Calculated properties

| formula | symmetry | case | functional | remark | result | observed |
|---|---|---|---|---|---|---|
| Ni3PdGeSi3 | Pm | -0.75% biaxial strain parallel to (100) | PBEsol | - | lattice parameter a 5.338 Å; unit cell dimension b 3.346 Å; length of lattice vector c 5.715 Å; calculated density 7.149 g cm⁻³; average nearest-neighbour interatomic distance 2.313 Å; d_min(Ge–first shell) 2.291 Å | - |
| Na2FeAlF7 | Imma | - | r²SCAN | - | calculated k-mesh bandgap (can be wider than the actual bandgap, values under 0.1 eV given as 0) 1.24 eV | - |
| Ti2BiLiO6 | P4/mmm | in the unit cell of LiBiHf2O6 | PBE | - | average nearest-neighbour interatomic distance 2.209 Å; Ti-site bond length averaged over the 6 nearest neighbours 2.061 Å | - |
| Sn2CdGeO4 | Cm | - | rev-vdW-DF2 | - | E_f -1.20 eV/atom | - |
| Ti3CN2 | P-3m1 | +1.5% biaxial strain parallel to (11-20) | LDA | - | calculated band gap 0.00 eV | - |
| lutetium orthotantalate (LuTaO4) | I-4m2 | - | vdW-DF2 | - | E_f -3.51 eV/atom | - |
| Ruddlesden–Popper V2Sr3O7 | - | uniaxial ε_[001] = +2%, ε⊥ = 0 | PBEsol | - | average nearest-neighbour interatomic distance 2.093 Å; d_min(V–first shell) 1.898 Å; distance from vanadium to the furthest atom in its first coordination sphere 2.002 Å | - |
| In2Cu3ScO6 | C2/m | - | PBE | - | lattice parameter a 11.78 Å; unit cell dimension b 3.320 Å; length of lattice vector c 9.628 Å; calculated density 5.582 g cm⁻³; average nearest-neighbour interatomic distance 1.933 Å; conventional-cell β 117.5 degrees | - |
| W3Nb2C2N3 | P-6m2 | (0001) plane strained biaxially by +2%, remaining dimensions unchanged | MACE-MPA-0 (machine-learned potential) | - | strain energy per atom 16.78 meV/atom; ⟨σ∥⟩ (tension positive) 11.90 GPa | - |
| WReS2Te2 | P-6m2 | - | r²SCAN | - | DOS near EF (about ±0.2 eV) 0.284 states/eV per atom | - |
| MoTi | Cmmm | - | EAM (force field) | doubtful: it relaxed to a cell whose proportions differ from the given one's by over 8% | Hill shear modulus 74.22 GPa; VRH Young's modulus 193.9 GPa; ν_VRH 0.306; polycrystalline longitudinal elastic wave velocity vl 6.065 km/s; transverse sound velocity vt of the polycrystalline aggregate 3.204 km/s; Debye temperature ΘD from the average sound velocity 418.7 K | - |
| AlGaPSb | Pmm2 | (010) plane strained biaxially by +2%, remaining dimensions unchanged | PBE0 | doubtful: the step to a band edge, which was taken from another method's bands, may not hold here | calculated lowest direct bandgap 1.595 eV | - |
| zinc-blende GaSb | F-43m | - | PET-MAD-S 1.6 (machine-learned potential) | - | mean atomic volume 28.9 Å3/atom | - |
| rock-salt PbSe | Fm-3m | - | HSE06 | - | calculated lowest direct bandgap 0.572 eV | smallest direct gap 0.29 eV (rocksalt, 300 K, direct) |
| rock salt sodium bromide | Fm-3m | - | rSCAN | - | E_f -1.89 eV/atom | formation enthalpy -86.73 kcal/mol, or -1.88 eV/atom (291 K) |
| GeBi2S2Te2 | - | sheet | PBEsol | - | lattice parameter a 4.100 Å; average nearest-neighbour interatomic distance 2.849 Å; thickness t measured between outermost atomic centres 10.44 Å; d_min(Ge–first shell) 2.777 Å; distance from germanium to the furthest atom in its first coordination sphere 2.777 Å | - |
| CoRuLa2O6 | Fm-3m | - | HSE06 | - | calculated band gap 0.00 eV | - |
| manganous chloride (MnCl2) | - | ultrathin sheet, in the unit cell of CoCl2 | revPBE | - | magnetic moment per atom 1.67 Bohr magnetons per atom | - |
| manganese monoselenide (MnSe) | R-3m | -1.5% biaxial strain parallel to (0001) | PBEsol | - | mean atomic volume 18.3 Å3/atom | unstrained MnSe (P63mc): volume 24.70 Å³/atom (diffraction) |
| Y2SiGeO7 | Cm | ε_[010] = -3%, uniaxial | HSEsol | - | calculated lowest direct bandgap 6.181 eV | - |
| TaLuP2Cl2 | R-3m | - | HSEsol | - | calculated band gap 0.00 eV | - |
| TlAg2Li | I4/mmm | - | PBEsol | - | DOS near EF (about ±0.2 eV) 0.317 states/eV per atom | - |
| Pb2HfSnO6 | P4/mmm | - | r²SCAN | - | mean atomic volume 13.8 Å3/atom | - |
| θ-aluminum(III) oxide | - | -0.8% biaxial strain parallel to (001) | LDA | - | calculated band gap 4.65 eV | unstrained Al2O3 (θ, C2/m): band gap 7.4 eV |
| Mn2Pd3Ni3 | P4mm | - | LDA | - | magnetic moment per atom 1.10 Bohr magnetons per atom | - |
| ordered InSe0.5S0.5 | - | ultrathin sheet | PBE | - | frequency of the lowest Γ-point optical mode (negative values denote imaginary frequencies) 22.78 1/cm | - |
| GaSi2VO8 | I-4m2 | - | LDA | - | E_f -2.51 eV/atom | - |
| Pd2TeSeS2 | P21 | - | PBE | doubtful: it includes the strain energy of another functional's geometry | E_f -0.24 eV/atom | - |
| SnHfSe4 | - | ultrathin sheet | r²SCAN | doubtful: it includes the strain energy of another functional's geometry | E_f -0.93 eV/atom | - |
| AsSbSTe2 | - | ultrathin sheet, under an in-plane biaxial strain of +2% | PBE0@PBE | - | E_vac − E_VBM 5.72 eV | - |
| SnPbO2Se | P4/mmm | - | PET-OMat-S (machine-learned potential) | - | mean atomic volume 18.9 Å3/atom | - |
| InP | P-6m2 | - | PET-OMAD-S (machine-learned potential) | - | mean atomic volume 21.1 Å3/atom | InP (F-43m): volume 25.27 Å³/atom (diffraction) |